Cu3YP2 (C2/m) by r²SCAN -> volume 16 Å³ per atom
GaRhGe (Ima2) by r²SCAN -> volume 16 Å³ per atom
ZnBiNaCl6 (P-31c) by r2SCAN+rVV10 -> volume 25 Å³ per atom
dimolybdenum nitride (Mo2N) (P63/mmc) by r²SCAN -> volume 12 Å³ per atom [lab value: Mo2N (I41/amd): volume = 11.76 Å³/atom (diffraction)]
PuMgCa2O6 (P21/c) by r2SCAN+U -> volume 13 Å³ per atom
PtPd7 (Fm-3m) by r²SCAN -> volume 15 Å³ per atom
Rh6La2B (Fm-3m) by r²SCAN -> volume 16 Å³ per atom
IrRh6Fe (Fm-3m) by r²SCAN -> volume 14 Å³ per atom
PdMg4Sb (C2/c) by r²SCAN -> volume 22 Å³ per atom
Co5DyP3 (Pnma) by r²SCAN -> volume 12 Å³ per atom
Ag2Y2Te3Se (Cm) by r2SCAN+rVV10 -> volume 28 Å³ per atom
ZrNa2Sb2Se6 (C2/m) by r2SCAN+rVV10 -> volume 26 Å³ per atom
SnMnBi2O6 (R3) by r2SCAN+U -> volume 14 Å³ per atom
AlGaNi2Fe2Ti2 (P-4m2) by r²SCAN -> volume 12 Å³ per atom
Mg8InGa2 (P-1) by r²SCAN -> volume 21 Å³ per atom
SnAg2AsTe4 (P2/m) by r2SCAN+rVV10 -> volume 26 Å³ per atom
BiSn4In (C2/m) by r²SCAN -> volume 28 Å³ per atom
HgCuLi2F6 (P21/c) by r2SCAN+U -> volume 11 Å³ per atom
Sr2RuAgN (P4/mmm) by r²SCAN -> volume 22 Å³ per atom
promethium nitride (PmN) (Fm-3m) by r²SCAN -> volume 17 Å³ per atom
CoZnCuF6 (C2/c) by r2SCAN+U -> volume 11 Å³ per atom
BiDyK2S4 (P2/m) by r2SCAN+rVV10 -> volume 26 Å³ per atom
V2TaSi6 (C222) by r²SCAN -> volume 13 Å³ per atom
In2Rh3Sc (Cmmm) by r²SCAN -> volume 16 Å³ per atom
Pu3Na5O12 (P-62m) by r²SCAN -> volume 14 Å³ per atom
Zn3PdBa (Pm-3m) by r²SCAN -> volume 23 Å³ per atom
BaSrReN3 (P63/mmc) by r²SCAN -> volume 21 Å³ per atom
Al7Cu2Hf3 (R-3m) by r²SCAN -> volume 16 Å³ per atom
Fe3NaO5 (Pnnm) by r2SCAN+U -> volume 11 Å³ per atom
CuLi6B4O10 (P-1) by r²SCAN -> volume 9 Å³ per atom [lab value: CuLi6B4O10 (P1): volume = 9.40 Å³/atom (153 K, diffraction)]
InF3 (Pnma) by r²SCAN -> volume 15 Å³ per atom [lab value: InF3 (R-3c): volume = 15.19 Å³/atom (diffraction)]
In3Mg8 (C2/m) by r²SCAN -> volume 22 Å³ per atom